We ran GGA-PBEsol on LiOsSi2O6 [#225] and found that its density of states within about 0.2 eV of the Fermi energy is 0.278 states/eV per atom.

We ran PBE+U on NaVSi2O6 [C2/c] and found that its net magnetization is 0.00 μB per atom.

We ran GW (G₀W₀@PBE) on Janus SnSSe [#156] (under biaxial strain of +0.5% in the (0001) plane) and found that its calculated direct gap Eg,dir is 1.663 eV.

We ran GGA-PBEsol on Ga2AlPAs2 [#8] and found that its ΔHf is -0.38 eV per atom.

We ran PET-OMat-S (machine-learned potential) on ordered Mg0.5Zn0.5SiN2 [#7] (+1.2% uniaxial deformation along [010]) and found that its energy relative to the unstrained structure is 1.331 meV atom⁻¹ and its σ_uniaxial (tensile > 0) is 3.350 GPa.

We ran r²SCAN on Ti3Sn [#221] and found that its volume is 17.9 Å³ per atom.

When PbZrO2Se [#123] is calculated with optB88-vdW, the hole effective mass (harmonic mean over directions) is 0.172 m_0.

We ran GGA-PBEsol on an ultrathin sheet of TiBr2 (uniaxially strained by +2.4% along a shortest lattice vector, transverse dimensions unchanged) and found that its VBM depth below vacuum is 4.29 eV.

We ran HSE06+D3(BJ) on GaSb [Immm] and found that its calculated E_gap is 0.00 eV. When GaSb (zincblende, F-43m) is measured, the band gap is 0.81 eV (4 K).

We ran SevenNet-0 (machine-learned potential) on Li3CuF6 [#14] and found that its energy relative to the Pna21 phase is 12.38 meV atom⁻¹.

We ran MS2 on ordered GeS0.5Se0.25Te0.25 [#6] and found that its calculated direct gap Eg,dir is 0.736 eV.

We ran HSE06@PBE on an ultrathin sheet of Sn2CO2 (biaxial strain ε∥ = +6%) and found that its calculated E_gap is 1.98 eV.

When ordered Mg0.5Zn0.5Te [#156] (under biaxial strain of -2.4% in the (0001) plane) is calculated with HSE06@PBE, the calculated E_gap is 2.35 eV.

When TlIn2 [#191] (same cell size and shape as TlBi2) is calculated with GGA-PBE (remark: doubtful), the density of states within about 0.2 eV of the Fermi energy is 0.551 states/eV per atom and the average vF is 8.614 10⁵ m/s.

We ran GGA-PBEsol on ordered In0.6Al0.4As [#160] (+2% biaxial strain in (0001), no Poisson relaxation) and found that its energy relative to the unstrained structure is 9.115 meV atom⁻¹ and its mean biaxial stress (tension positive) is 2.694 GPa.

When MoVS2Se2 [#156] (under biaxial strain of +1.5% in the (0001) plane) is calculated with PBE+D3(BJ), the calculated E_gap is 0.00 eV.